First-principles data

- Lu₃AsSe₃ [I4₁32]: HSE calculated electronic band gap 1.06 eV
- Sc2AsP [I41/amd], (100) surface, slab: large: the study of adsorption in BEEF-vdW (on RPBE's structures) standard deviation of the oxygen adsorption energy over the BEEF-vdW ensemble 0.25 eV
- LaCuTeSe [P3m1], (011̄3) surface plane: r2SCAN+rVV10 surface energy γ 0.48 J/m^2
- Sc₆Ta₃C₆S₂Cl [P3̄m1]: r²SCAN bulk modulus K 168 GPa
- Rb₂SiO₃ (rubidium silicate) [Cmce]: HSE ΔH_f -2.34 eV per atom; vs lab value: Rb2SiO3 (phase not stated): formation enthalpy -352.8 kcal/mol (single crystal, 298 K)
- LuBi₁₁W₄Te₄O₄₂ [P1]: r2SCAN+U magnetization M 0.00 μB per atom
- YHf₅Zr₉O₂₉Cl [P1]: SCAN V/N 12.6 Å3/atom
- AgMgZnAlTe4 [I-4], neutral Te vacancy: r²SCAN change in total supercell magnetisation on introducing a vacancy 0.00 μB
- ReSi3P3 [Pm]: r²SCAN ΔH_f -0.15 eV per atom
- LiTaGa₂ [P4/mmm]: GGA-PBEsol shear modulus μ 81 GPa, Young modulus 197 GPa
- Sr₂PbO₄ (strontium orthoplumbate) [Pbam]: HSE calculated electronic band gap 2.63 eV; vs lab value: optical gap 1.75 eV (roughly, at room temperature, by diffuse reflectance, on a powder)
- Ag₂CdSnSe₄ [Pc], (010) surface plane: r2SCAN+rVV10 ionization potential (IP) 5.80 eV
- Be₁₃C₅N₂ [C2], H interstitial defect (Hᵢ): the study of a defect (r2SCAN, against HSE06's band edges) ΔH_f of the defect at E_F = E_VBM + E_g/2 in its most favorable growth limit 1.65 eV
- TlInSe₂ (thallium indium selenide) [I4̄2d]: r2SCAN+rVV10 crystallographic density D_x 6.50 g/cm³, energy above the convex hull of competing phases 70 meV/atom, cohesive energy per atom 3.20 eV per atom; vs lab value: TlInSe2 (tetragonal, I4/mcm): density 7.18 g/cm³ (single crystal, 293 K)
- RbDyTe2 [R-3m]: r2SCAN+rVV10 (remark: 4f levels left out) calculated electronic band gap 1.57 eV
- InAl4N5 [I-4]: r²SCAN calculated electronic band gap 3.40 eV; vs lab value: Al0.8In0.2N (alloy, P63mc): band gap 4.44 eV (film, in the basal plane, 300 K, spectroscopic ellipsometry)
- CsRbWMo2Tc3Sb3Se3 [P21/m]: HSE calculated smallest direct band-gap energy E_g,dir 0.46 eV
- Wadsley–Roth Nb₉O₂₁(PO₄) [I4̄]: an optimally tuned hybrid (PBE-based) SR exact-exchange weight from optimal tuning 20.0 %, quadratic spread of the Wannier function used to tune the functional 1.28 Å²
- Y₃RuTe₂ [C2/m]: RPBE RPBE-calculated nitrogen adsorption energy ΔE_N* -1.32 eV
- Rh4Hf3Te4 [P-43m], (110) surface: r²SCAN (remark: may be polar) surface energy γ 1.24 J/m^2
- MgPdTeO₆ [P4₂nm]: DD-RSH-CAM with spin-orbit coupling calculated electronic band gap 3.01 eV
- TlAuS2 [Pmna]: r²SCAN ΔH_f -0.25 eV per atom
- YNi₄Ru [Cmmm], (221) surface plane: r²SCAN surface energy γ 2.10 J/m^2
- TiFeNi₄Al₂ [P4/mmm]: r²SCAN largest local moment 3.10 μB, saturation magnetization 0.00 T, magnitude of the spin polarization at the Fermi level 0.00 %, energetic preference for ferromagnetism over the lowest-lying alternative ordering -51 meV per magnetic atom